Computed values

Pt$_2$SSe (P$\bar{4}$m2) | DFT-HSE06 | average volume per atom: 20.1 Å³ per atom
ZnO (zinc oxide) (F$\bar{4}$3m), ε_[001] = +4.5%, uniaxial | Tersoff (force field) | average volume per atom: 11.9 Å³ per atom; vs measured: unstrained ZnO (P63mc): volume = 11.90 Å³/atom (293 K, diffraction)
Cd$_2$Zn$_3$Te$_5$ (I$\bar{4}$m2) | r2SCAN+D3(BJ) | average volume per atom: 30.6 Å³ per atom
InSbSSe2 (P3m1) | optPBE-vdW | average volume per atom: 26.9 Å³ per atom
SrPtGa (P6$_3$/mmc) | vdW-DF2 | average volume per atom: 26.3 Å³ per atom
RbSnInBr$_4$Cl$_2$ (C2) | PET-OMat-S (machine-learned potential) | average volume per atom: 39.0 Å³ per atom
chalcopyrite cadmium germanium arsenide | vdW-DF3-opt1 | average volume per atom: 25.4 Å³ per atom
Cu$_2$Ga$_2$SeTe$_3$ (C2) | DFT-HSE06 | average volume per atom: 26.2 Å³ per atom
Ba2Cu3Al (Cm) | DFT-PBEsol | average volume per atom: 24.2 Å³ per atom
chalcopyrite silver indium sulfide (I$\bar{4}$2d), ε_[100] = -1%, uniaxial | DFT-r2SCAN | average volume per atom: 24.6 Å³ per atom; vs measured: unstrained AgInS2 (I-42d): volume = 24.16 Å³/atom (diffraction)
VTaSi (P4/nmm) | PET-OMAD-S (machine-learned potential) | average volume per atom: 15.2 Å³ per atom
AuSnSb (P3m1), pressure: 6 GPa | HSE12s | average volume per atom: 23.0 Å³ per atom
Hg4Te3Se (Pm) | HSE06+D3(BJ) | average volume per atom: 29.9 Å³ per atom
Sc$_3$Ir$_3$Rh$_3$AlGa$_2$ (Imm2) | DFT-HSE06 | average volume per atom: 14.8 Å³ per atom
Ti2Ga (Cmcm) | DFT-PBEsol | average volume per atom: 15.7 Å³ per atom; vs measured: Ti2Ga (P63/mmc): volume = 16.15 Å³/atom (diffraction)
chalcopyrite magnesium silicon phosphide | MS0 | average volume per atom: 20.8 Å³ per atom; vs measured: volume = 20.65 Å³/atom (diffraction)
Ti$_6$IrPd (I4/mmm) | MS-B86bl | average volume per atom: 16.1 Å³ per atom
Hg2AsI2 (P-1), at 4 GPa | rVV10 | average volume per atom: 30.0 Å³ per atom
Li$_2$CdSnSe$_4$ (I$\bar{4}$2m) | HISS | average volume per atom: 25.8 Å³ per atom; vs measured: Li2CdSnSe4 (Pna21): volume = 25.80 Å³/atom (293 K, diffraction)
LaAuGaAl2 (Imm2) | DFT-r2SCAN | average volume per atom: 20.7 Å³ per atom
MoOBr2I2 (C2/m), +0.75% biaxial strain in the (001) plane | DFT (LDA) | average volume per atom: 26.1 Å³ per atom
HfSi$_2$C$_3$ (Pmm2) | DFT-PBEsol | average volume per atom: 12.0 Å³ per atom
RuNiCuGa (F-43m) | DFT-r2SCAN | average volume per atom: 12.3 Å³ per atom
Ca3La2 (R-3m), at 4 GPa | DFT-r2SCAN | average volume per atom: 35.0 Å³ per atom
Li$_4$AgAu$_3$O$_4$ (C2/m) | DFT-PBEsol | average volume per atom: 12.3 Å³ per atom
Ti2WAl3 (P2/m) | HSE12s+SOC | average volume per atom: 15.6 Å³ per atom
antiperovskite Ni$_3$ZnC | DFT-HSE06 | average volume per atom: 10.4 Å³ per atom
RbInSe (P2$_1$/m) | DFT-HSE06 | average volume per atom: 33.9 Å³ per atom
CsKAg$_2$O$_4$ (C2), -2% equibiaxial strain in (001) | SevenNet-l3i5 (machine-learned potential) | average volume per atom: 22.9 Å³ per atom
Sr$_3$Al$_2$As$_4$ (C2/c), pressure: 0.5 GPa | DFT-PBEsol | average volume per atom: 26.0 Å³ per atom
hexagonal GeSb4Te7 (P-3m1) | r2SCAN+rVV10 | average volume per atom: 31.7 Å³ per atom
MgScRh$_4$ (F$\bar{4}$3m) | DFT-r2SCAN | average volume per atom: 16.0 Å³ per atom